Formula; Symmetry; Case; Method; Remark; Result; expt.
Nb2 O8 Ti1 Zn1; P2, no. 3; -; r²SCAN+rVV10; -; "interband spacing to the next-higher band at the electron band edge 0.58 eV; minimum VB1–VB2 splitting over states near the VBM 0.16 eV; mh* along the lightest direction 2.24 mₑ; mh* along the heaviest direction 7.11 mₑ; depth of the highest opposite-spin valence state below the valence band maximum 0.00 eV; vertical energy spacing from the valence band edge to the next band below 0.35 eV"; -
F6 Sr1 Zr1 (110) surface; Cmme, no. 67; -; r2SCAN meta-GGA; -; surface energy γ 0.45 J/m2; -
Cu2Nb8O21; C2/m; interstitial Al; the study of a defect (r²SCAN, against HSE06's band edges, with one trapped carrier's self-interaction removed); -; "ΔHf of the defect at EF = E_VBM + Eg/2 in its most favorable growth limit 3.09 eV; midgap interstitial formation energy E_form relative to the elemental phase -3.03 eV"; -
Si24 Sr1 Ta11; C2, no. 5; -; r2SCAN meta-GGA; -; bulk modulus B 175 GPa; -
Pt2 S1 Se1; P-4m2, no. 115; -; HSE06 hybrid DFT; -; calculated minimum vertical gap between the valence and conduction bands 1.48 eV; -
N3 Ti4 Zn1; P63/mmc, no. 194; neutral vacancy on the N sublattice, N-rich; r2SCAN meta-GGA; -; defect formation enthalpy ΔHf 3.34 eV; -
Hf1 Se1 Si1; P4/nmm, no. 129; -; r2SCAN meta-GGA; -; bulk modulus B 51 GPa; -
Pd1 Ti2 W1; P4/mmm, no. 123; interstitial Zn atom; r2SCAN meta-GGA; -; "binding energy of a single interstitial Zn atom -3.46 eV; intercalation voltage for one added Zn atom -1.73 V; relaxation volume of one Zn interstitial 22.0 Å³; ΔM_tot of the cell on adding one Zn atom 0.00 Bohr magnetons"; -
Nb8 Ta1; I4/mmm, no. 139; -; r2SCAN meta-GGA; -; net magnetization 0.00 μ_B/atom; -
Rh3 Y1; P63/mmc, no. 194; -; r²SCAN+rVV10; -; volume 16.9 Å3/atom; -
K2AuSb; Cmcm; -; r²SCAN+rVV10; -; "mass density 5.00 g/cm³; decomposition energy ΔEd (compound minus competing phases) -38 meV per atom; atomisation energy per atom 2.68 eV per atom"; -
CoTh3Te2; C2/m; (001) surface, no spin; r2SCAN meta-GGA; -; surface energy γ 0.83 J/m2; -
natisite-type Li2VSiO5; -; -; HSE06 hybrid DFT; the magnetic order is undecided; "maximum local magnetic moment 0.70 Bohr magnetons; magnetisation μ0M 0.00 T; ferromagnetic stabilization energy relative to the lowest competing magnetic order -1 meV per magnetic atom"; ordered moment 0.63 μB (for V, 1.44 K, neutron powder diffraction)
Al5 Hf2 Ni3; Cmc21, no. 36; -; r2SCAN meta-GGA; -; formation energy -0.61 eV per atom; -
Al2Si2O7; C2/c; interstitial Au; r²SCAN, against HSE06's band edges; -; "donor level below the CBM 2.88 eV; ionization energy of the deepest defect level, measured from the nearer band edge 2.88 eV; acceptor energy level EA measured from the top of the valence band 4.31 eV"; -
Bi1 Sc1 Te3; P21/m, no. 11; -; r²SCAN+rVV10; -; net magnetization 0.00 μ_B/atom; -
Ag6 Pt1; R-3m, no. 166; compare: mixture; DFT-LDA; -; band gap calculated within the local density approximation 0.00 eV; -
LaMg4Pd2; P42/mnm; -; r2SCAN meta-GGA; -; formation energy -0.53 eV per atom; -
Sn1 Zn2 Zr1 (111) surface; P4/mmm, no. 123; -; r2SCAN meta-GGA; -; E_vac − EF 4.35 eV; -
Al6Ge5; R-3c; -; QSGW with the vertex; -; "Eg (QSGW with vertex corrections) 0.89 eV; vertex-corrected QSGW direct band gap 1.15 eV"; -
Na1 Pr1 Se2; R-3m, no. 166; -; r2SCAN meta-GGA; -; "mass density 4.81 g/cm³; decomposition energy ΔEd (compound minus competing phases) -79 meV per atom"; -
Cu13 Ge2; P-1, no. 2; interstitial He atom; r2SCAN meta-GGA; -; "binding energy of a single interstitial He atom -3.55 eV; relaxation volume of one He interstitial 12.6 Å³; ΔM_tot of the cell on adding one He atom 0.00 Bohr magnetons"; -
Ag4 O4 Si1; P42/n, no. 86; -; HISS; -; "calculated HISS band gap 2.50 eV; calculated Eg^dir − Eg (HISS) 0.58 eV"; -
Au2 Pt3; R-3m, no. 166; -; r2SCAN meta-GGA; -; "elastic shear modulus 43 GPa; Young's modulus (Y) 121 GPa"; -
Cu17 Sc2; R-3m, no. 166; -; r2SCAN meta-GGA; -; bulk modulus B 141 GPa; -
Ca1 Cu2 Ge2; I4/mmm, no. 139; -; r2SCAN meta-GGA; -; "elastic shear modulus 46 GPa; Young's modulus (Y) 117 GPa"; -
Cd1 Hg1 Mg2 Se4; I-4, no. 82; -; r²SCAN+rVV10; -; volume 27.3 Å3/atom; -
Nb5 O9 Sr2; P4/mmm, no. 123; face: (0 0 1); r2SCAN meta-GGA; -; "surface energy of the most stable (001) termination 0.92 J/m2; (001) work function for the energetically most favorable termination 2.99 eV"; -
O7 Pa2 Pb2; Fd-3m, no. 227; neutral vacancy on the O sublattice; r2SCAN meta-GGA; unsure; ΔM_tot per vacancy 0.00 Bohr magnetons; -
Cd3 Mg1 Se4; P-43m, no. 215; -; HSE06+D3; -; formation energy -0.87 eV per atom; -
Al2 S4 Sr1; Fddd, no. 70; substitutional Si impurity at the Al site; the study of a defect in HSE06 (with r²SCAN's lattice and size correction); -; "HSE06 defect acceptor level above the VBM 3.30 eV; HSE06 ionization energy of the deepest defect level, measured from the nearer band edge 1.52 eV; HSE06 silicon donor ionization energy 1.52 eV"; -
Ti6C5H; C2/m; -; r2SCAN meta-GGA; -; "mass density 4.74 g/cm³; atomisation energy per atom 6.69 eV per atom; density of states at the Fermi level 0.317 per eV per atom"; -